Crystal & Space group & Case & Method & Remark & Result & observed \\
\hline
In2MoO6 & P42/mnm & - & DD-RSH-CAM with spin-orbit coupling & - & theoretical energy by which the lowest direct gap exceeds the band gap with the DD-RSH-CAM functional 0.00 eV & - \\
hexagonal AlC₂GeV₄ & P6̄m2 & gap: HSE06, wavelength: 193, period: 100, width: 30, height: 150 & Meep, on r2SCAN & - & WGP ER (λ = 193 nm) 23.6 dB; wire grid polarizer transmission (193 nm) 39 % & - \\
rhombohedral ordered CdTe₀.₈S₀.₂ & R3m & - & r2SCAN+rVV10 & - & heat of formation -0.54 eV per atom & - \\
orthorhombic HfSc₂Se₄ & Cmmm & - & DFT (r2SCAN) & - & bulk modulus 67 GPa & - \\
hexagonal AsSc₄Te₃ & P6₃/mmc & - & r2SCAN+rVV10, with independent particles & - & k_film(193 nm) 2.01; index of refraction of the film at 193 nm 1.92 & - \\
hexagonal InSe₄Ta₂ & P6̄m2 & - & DFT (r2SCAN) & - & V/N 23.7 Å3/atom & - \\
orthorhombic AsSbSe₃ & Pnma & - & r2SCAN+rVV10 & - & shear modulus 17 GPa; Young modulus 43 GPa & - \\
dolomite-type barium titanium borate & - & - & hybrid DFT (HSE06) & - & V/N 12.1 Å3/atom & volume = 11.92 Å³/atom (diffraction) \\
hexagonal Ge₃Hf₅ & P6₃/mcm & - & r2SCAN+rVV10 & - & hyperbolic window width ΔE 0.00 eV; chroma √(a*² + b*²) 5; L* colour parameter 77; redness (a*) -3; b* component in CIE L*a*b* color space 4; minimum ħω_p over polarizations 2.61 eV & - \\
BaMg2P2 & P-3m1 & - & derived from AMSET without the carriers' screening of phonons (r2SCAN's bands fitted to HSE06's, with spin-orbit coupling), and from the phonons' Boltzmann equation (r2SCAN) & - & maximum n-type thermoelectric figure of merit at 900 K (κL scaled from 300 K) 0.569 & - \\
orthorhombic ordered Mg₀.₈Zn₀.₂Se & Cmc2₁ & temperature: 300 & Boltzmann equation in r2SCAN & - & mean κ_lat at T = 300 K obtained by solving the phonon Boltzmann equation with r2SCAN force constants 12.03 W/(m·K); lattice contribution to the thermal conductivity along the least conducting axis at 300 K, calculated by solving the BTE with the r²SCAN functional 10.33 W/(m·K); ratio of κL in the most conductive direction to that in the least conductive at 300 K (Boltzmann transport, r²SCAN) 1.35; ⟨Γ/ω⟩ (phonon BTE, r2SCAN, 300 K) 0.88 %; relative coherence contribution to the lattice thermal conductivity at 300 K (BTE, r2SCAN) 1.84 % & - \\
MgZn2Te3 & Imm2 & - & r2SCAN+rVV10 & - & a-axis lattice thermal conductivity at 300 K (r2SCAN, phonon BTE) 14.48 W/(m·K); lattice thermal conductivity along the b axis at 300 K (BTE, r2SCAN) 12.80 W/(m·K); c-axis lattice thermal conductivity at 300 K from the Boltzmann transport equation with r2SCAN 12.91 W/(m·K); r2SCAN BTE mean free path Λ50 at 50% thermal conductivity accumulation at 300 K 389.1 nm; isotope-pure κph at T = 300 K, averaged over directions (BTE, r2SCAN) 13.83 W/(m·K); four-phonon contribution to the total scattering rate of heat-carrying phonons at 300 K (BTE, r2SCAN) 20.4 % & - \\
triclinic O₁₈Ti₁₁ & P1 & (010)-oriented surface & DFT (r2SCAN) & - & γ_surf 1.19 J/m2 & - \\
hexagonal Rh₂YZn₃ & P6/mmm & - & r2SCAN, from the optical spectrum & - & plasma frequency of the Drude term 4.86 eV & - \\
Mg2TaN3 & Cmc21 & - & DFT (r2SCAN) & without LO-TO splitting & maximum zone-center phonon frequency (no LO-TO splitting) 860 cm^-1 & - \\
monoclinic O₆PbTi₂ & C2/m & - & DFT (r2SCAN) & - & volumetric mass density 6.10 g/cc; energy relative to competing phases 17 meV atom⁻¹; cohesive energy 5.77 eV per atom & - \\
monoclinic C₃SiV₆ & P2₁/m & - & DFT (r2SCAN) & - & bulk modulus 244 GPa & - \\
tetragonal Mn₄Si₂Zr & P4₂/mnm & (310)-oriented surface & DFT (r2SCAN) & - & γ_surf 1.94 J/m2 & - \\
monoclinic LaS₆Y₃ & P2₁/m & (301̄)-oriented surface & r2SCAN+rVV10 & - & γ_surf 0.76 J/m2 & - \\
tetragonal Al₃Ru₂ & I4/mmm & - & DFT (r2SCAN) & - & minimum over directions of the phonon-limited resistivity ρ at 300 K (r2SCAN, with SOC correction if any) 6.44 micro-ohm cm & - \\
LaPd5 & P6/mmm & - & DFT (r2SCAN) & - & heat of formation -0.59 eV per atom & - \\
tetragonal AlBeGaTe₄ & I4̄ & (102)-oriented surface & DFT (r2SCAN) & - & γ_surf 0.44 J/m2 & - \\
orthorhombic Al₅Sb₃Te₃ & Pmm2 & - & r2SCAN, of the electrons alone, at long wavelengths & - & optical anisotropy Δn 0.012; index of refraction (n) 2.904 & - \\
hexagonal AlBa₂Zn₃ & P6̄m2 & - & DFT (r2SCAN) & - & shear modulus 8 GPa; Young modulus 22 GPa & - \\
MnNd₂NiO₆ double perovskite & - & - & r2SCAN+U & 4f moments left out & largest site-resolved magnetic moment 2.73 μB; saturation magnetisation μ_0M_s 0.51 T; energy of the lowest non-ferromagnetic order relative to the ferromagnetic state 26 meV per magnetic atom & - \\
trigonal Ca₄O₉Ta₂ & P3̄c1 & - & Boltzmann equation in r2SCAN+rVV10 & - & relative coherence contribution to the lattice thermal conductivity at 300 K (BTE, r2SCAN) 9.66 %; ratio of the largest to the smallest principal lattice thermal conductivity at 300 K in r2SCAN with van der Waals interactions 1.08; lowest directional κL at 300 K (r2SCAN+vdW) 5.17 W/(m·K); r2SCAN+vdW average phonon linewidth-to-frequency ratio at 300 K 1.9 %; mean κ_lat at T = 300 K obtained by solving the phonon Boltzmann equation with r2SCAN force constants 5.32 W/(m·K) & - \\
CuCdAlTe3 & I-42d & temperature: 300 & r2SCAN+rVV10 & - & κL along the highest-κ direction at 300 K (r2SCAN, BTE) 4.45 W/(m·K); isotope-pure κph at T = 300 K, averaged over directions (BTE, r2SCAN) 4.09 W/(m·K); four-phonon contribution to the total scattering rate of heat-carrying phonons at 300 K (BTE, r2SCAN) 18.6 %; r2SCAN BTE mean free path Λ50 at 50% thermal conductivity accumulation at 300 K 136.3 nm; a-axis lattice thermal conductivity at 300 K (r2SCAN, phonon BTE) 4.45 W/(m·K); lattice thermal conductivity along the b axis at 300 K (BTE, r2SCAN) 4.45 W/(m·K) & - \\
rhombohedral HfN₄Sc₄ & R3̄m & - & DFT (r2SCAN) & - & net magnetization 0.00 μB/atom & - \\
A15 IrMo₃ & - & (210)-oriented surface & DFT (r2SCAN) & - & WF 4.47 eV & - \\
orthorhombic GaS₆Y₃ & Cmc2₁ & - & r2SCAN+rVV10 & - & κL along the highest-κ direction at 300 K (r2SCAN, BTE) 4.52 W/(m·K) & - \\
rhombohedral CaGeSe₂ & R3̄m & (0001)-oriented surface & r2SCAN+rVV10 & - & γ_surf 0.36 J/m2 & - \\
monoclinic BFe₂Si₂Y₂ & C2/m & - & r2SCAN, for the best-conducting or the mean polarisation & above a zero of ε1 at 0.39 eV that is too damped to count & energy ħω_pl of the lowest plasma resonance (highest-conductivity or mean polarisation) 16.74 eV & - \\